Calculated properties

Formula & Space group & System & Functional & Mean atomic volume [Å3/atom] & lab value \\
\hline
CuV₄O₁₀ & C2 & - & r²SCAN & 12.3 & - \\
Mg₃B₂I₁₂ & P3̄ & - & r²SCAN & 39.8 & - \\
Pt₃InAs₅ & R3m & - & r²SCAN+rVV10 & 20.4 & - \\
Cu₂MgMn₃O₈ & P4₃32 & - & r²SCAN+U & 10.2 & - \\
La2CuSiN4 & P-1 & - & r²SCAN & 15.2 & - \\
Ir₃O₅ & C2/c & - & r²SCAN & 11.1 & - \\
CoThCl₆ & Pnna & - & HSE06+D3 & 29.4 & - \\
InTi3N5 & Cm & - & r²SCAN & 12.7 & - \\
VNiC & P1̄ & - & r²SCAN & 9.7 & - \\
MgPd₃Au & C2/c & - & r²SCAN & 15.7 & - \\
Nb₂MoTe₄ & P2₁/m & - & r²SCAN+rVV10 & 25.9 & - \\
ZnSn₂Sb₂ & I4₁/amd & - & HSE06+D3 & 30.9 & - \\
Co₃Rh₂Pd & R32 & - & r²SCAN & 12.8 & - \\
ordered K₀.₅Na₀.₅Bi₂VO₆ & P1 & - & r²SCAN+rVV10 & 15.8 & - \\
Ti₂MoFe₆ & P6̄2m & - & r²SCAN & 13.2 & - \\
orthorhombic CaVO₃ & - & - & r²SCAN+U & 10.8 & - \\
Sr₂LaSbO₆ & P2₁/c & - & r²SCAN & 15.1 & - \\
TbSn3Bi5 & Pm & no spin & r²SCAN+rVV10 & 33.6 & - \\
Fe₃IrO₆ & R3̄ & - & r²SCAN & 10.6 & - \\
MnCu7Al2Si2 & P2/c & - & r²SCAN & 12.7 & - \\
Sr₂MoOS₃ & Pnma & - & r²SCAN & 23.3 & - \\
Cs₂NaAlF₆ & Fm3̄m & - & r²SCAN & 15.9 & Cs2NaAlF6 (R-3m): volume 16.42 Å³/atom (diffraction) \\
ordered BiTe₀.₅Se₂.₅ & P1 & - & r²SCAN+rVV10 & 29.6 & - \\
NbNi₃P₃ & P2₁/m & - & r²SCAN+rVV10 & 13.0 & - \\